DFT results

formula, space group, system, measured, functional, remark, result
tetragonal SiS2, "I-42d, no. 122", -, -, r²SCAN, -, calculated largest energy gap near the Fermi level 3.535 eV; calculated E_LUMO − E_HOMO 3.535 eV
CsI3(010), "Pnma, no. 62", 10.2 Å thin film, bulk CsI3 (Pnma): band gap = 1.79 eV (single crystal), HSE, -, calculated smallest valence-to-conduction band gap at the same k-point 2.689 eV
MgZn5O6, "P3m1, no. 156", "F substitutional on O (F(O)) (site 2 of 6), sublattice concentration 1/18", -, SevenNet-l3i5 (machine-learned potential), -, substitutional energy -0.24 eV
NbS2Cl2, "C2/m, no. 12", "2D sheet, 1 ML", -, LDA, doubtful: it includes the strain energy of another functional's geometry, heat of formation -1.22 eV atom⁻¹
AuCuI2(11-20), "P3m1, no. 156", 8.9 Å thin film, -, GGA-PBE, -, EA 3.38 eV
SrRuBi2, "C2/m, no. 12", "neutral missing Bi atom (V(Bi)) (8-fold site), 32 atoms per supercell, pure elements as reference", -, GGA-PBEsol, doubtful, E_form 1.08 eV
InBi(100), "P4/nmm, no. 129", 9.8 Å thin film, -, PET-OMAD-S (machine-learned potential), -, surface energy 0.44 J m⁻²
KNa2BN2, "I4/mmm, no. 139", "Zn substitutional on Na (Zn(Na)), sublattice concentration 1/10", -, GGA-PBEsol, -, substitutional energy 1.50 eV
Ca2PtZn, Amm2, "(010) surface, 6.3 Å film", -, BLYP, -, E_vac − EF 1.99 eV
CaPbMo2O8, I-4, "neutral Cu interstitial, 24-atom cell", -, r²SCAN+rVV10, -, net spin magnetization integrated over the cell 1 μB; highest spin magnetic moment among all atomic sites 0.354 μB
BaH2(010), "Pnma, no. 62", 4.1 Å thin film, -, r²SCAN, -, calculated smallest valence-to-conduction band gap at the same k-point 3.252 eV
ordered Ga0.5Al0.5N(11-20), "P3m1, no. 156", 4.8 Å thin film, -, LDA, -, ionization potential (IP) 5.73 eV